{"formula": "KLaRu2O6", "sg": "Amm2", "xc": "HSE", "computed band gap [eV]": 0.00}
{"formula": "TiSiC2", "sg": "P3m1", "case": "+1.5% biaxial strain in the (0001) plane", "xc": "r²SCAN", "computed band gap [eV]": 1.47}
{"formula": "LaTaO4", "sg": "P-4m2", "case": "on the lattice of LuTaO4", "xc": "HSE06@PBE", "computed band gap [eV]": 3.27}
{"formula": "Sr4Bi2O", "sg": "I4/mmm", "xc": "HSE06@PBE", "computed band gap [eV]": 1.54}
{"formula": "hafnium tantalum carbide (HfTa3C4)", "sg": "Pm-3m", "case": "+2% biaxial strain in the (111) plane", "xc": "RPBE", "computed band gap [eV]": 0.00}
{"formula": "lead chloride (PbCl2)", "sg": "Fm-3m", "xc": "PW91", "computed band gap [eV]": 3.38, "expt.": "PbCl2 (orthorhombic, Pnma): band gap = 4.88 eV (298 K)"}
{"formula": "Mg2Cd2ZnHgTe6", "sg": "C2", "xc": "PBE+D3(BJ)", "computed band gap [eV]": 0.81}
{"formula": "Mg2GeSiO6", "sg": "R3", "xc": "GW (G₀W₀@PBE)", "computed band gap [eV]": 6.88}
{"formula": "TiN", "sg": "Fm-3m", "case": "on the lattice of ZrN", "xc": "AM05", "computed band gap [eV]": 0.00, "expt.": "unstrained TiN (phase not stated): band gap = 0 eV (metallic, no gap)"}
{"formula": "perovskite BaSnO3", "case": "started as Pm-3m", "xc": "DFT-LDA", "computed band gap [eV]": 0.33, "expt.": "band gap = 3.1 eV (perovskite)"}
{"formula": "magnesium zinc oxide (MgZnO2)", "sg": "Pmma", "xc": "PBE+D3(BJ)", "computed band gap [eV]": 1.55, "expt.": "Mg0.5Zn0.5O (alloy): band gap = 4.5 eV (film)"}
{"formula": "Co2Ni3Si10", "sg": "Immm", "case": "+3% uniaxial strain along [100], other dimensions held", "xc": "GGA-PBEsol", "computed band gap [eV]": 0.00}
{"formula": "gallium aluminum nitride (Ga3AlN4)", "sg": "P3m1", "case": "+1.6% uniaxial strain along [0001]", "xc": "PBE0@PBE", "computed band gap [eV]": 4.16, "expt.": "Al0.25Ga0.75N (alloy): optical gap = 4.2 eV (film, nanostructure, 10 K, approximate absorption edge, waveguide layer in GaN quantum dot heterostructure, photoluminescence excitation)"}
{"formula": "titanium molybdenum nitride (TiMo3N2)", "sg": "Imm2", "case": "+2% biaxial strain in the (001) plane", "xc": "GGA-PBEsol", "computed band gap [eV]": 0.00}
{"formula": "tin oxide (SnO)", "case": "nanosheet, +4% uniaxial strain in its plane, at right angles to a shortest lattice vector", "xc": "WC", "computed band gap [eV]": 2.43}
{"formula": "Na2NbNO6", "sg": "R32", "xc": "GGA-PBE", "computed band gap [eV]": 1.94}
{"formula": "gallium aluminum nitride (GaAl3N4)", "sg": "Pm", "case": "+1.2% uniaxial strain along [100]", "xc": "WC", "computed band gap [eV]": 3.50, "expt.": "Al0.75Ga0.25N (alloy, wurtzite, P63mc): band gap = 5.25 eV (film, 300 K, deep-UV photoluminescence)"}
{"formula": "ZrTi6N7", "sg": "R-3m", "case": "+1.5% uniaxial strain along [1-100]", "xc": "GGA-PBE", "computed band gap [eV]": 0.00}
{"formula": "BaAl2HfO6", "sg": "P4/mmm", "xc": "HSE06@PBE", "computed band gap [eV]": 3.83}
{"formula": "cesium potassium manganese hydride (CsKMnH6)", "sg": "F-43m", "xc": "HSE", "remark": "doubtful: the step to a band edge, which was taken from another method's bands, may not hold here", "computed band gap [eV]": 4.44}
{"formula": "manganese tin selenide (MnSnSe3)", "sg": "R3", "xc": "GGA-PBE", "computed band gap [eV]": 0.00}
{"formula": "yttrium scandium aluminum nitride (YSc4AlN6)", "sg": "Pm", "case": "+3.6% shear strain between [001] and [010]", "xc": "AM05", "remark": "doubtful: the gap is so narrow that the bands may be crossed or inverted", "computed band gap [eV]": 0.09}
{"formula": "nickel indium bismuth antimonide (Ni6In2BiSb)", "sg": "Pmm2", "case": "+1% biaxial strain in the (100) plane, other dimensions held", "xc": "rSCAN", "computed band gap [eV]": 0.00}
{"formula": "InGaP2", "sg": "Cm", "case": "+1.5% uniaxial strain along [100]", "xc": "PBE0@PBE", "computed band gap [eV]": 2.06, "expt.": "unstrained Ga0.5In0.5P (alloy, F-43m): band gap = 1.9 eV (298 K, direct, random alloy (disordered Ga/In))"}